DFT results

| compound | space group | measured | functional | B0 [GPa] |
|---|---|---|---|---|
| orthorhombic ordered Rb0.5K0.5C | Pnma | - | PBEsol | 21 |
| orthorhombic RbNaMgCdBi2 | Pmm2 | - | PBEsol | 17 |
| tetragonal Ba2TaS2Se2 | I4/mmm | - | PET-MAD-S 1.6 (machine-learned potential) | 58 |
| orthorhombic Zr2PdPtGe2 | Pmc21 | - | MACE-MPA-0 (machine-learned potential) | 162 |
| tetragonal Ba2Cu3BiO6 | P4/mmm | - | MACE-MPA-0 (machine-learned potential) | 68 |
| cubic V2MoMn | Fm-3m | - | r2SCAN | 243 |
| monoclinic PtNb2Te6 | C2/m | - | rVV10 | 34 |
| monoclinic Zr4Pt4Si3Ge | Pm | - | PET-OMat-S (machine-learned potential) | 176 |
| tetragonal AgInTe2 (silver indium telluride) | I-42d | bulk modulus 34.01 GPa (powder) | LDA | 53 |
| tetragonal TiIr2Ga | I4/mmm | - | r2SCAN | 252 |
| tetragonal VCo3Ni4 | I4/mmm | - | MACE-MPA-0 (machine-learned potential) | 232 |
| KRbMnF5 | Pmmm | - | PBEsol | 22 |
| tetragonal Y2SnS | I41/amd | - | HSE06 | 69 |
| Ru2Co2NiAl5 | Amm2 | - | PBEsol | 197 |
| V8Ir | I4/mmm | - | SevenNet-l3i5 (machine-learned potential) | 186 |
| Al3GaNPAs2 | Cm | - | PBEsol | 95 |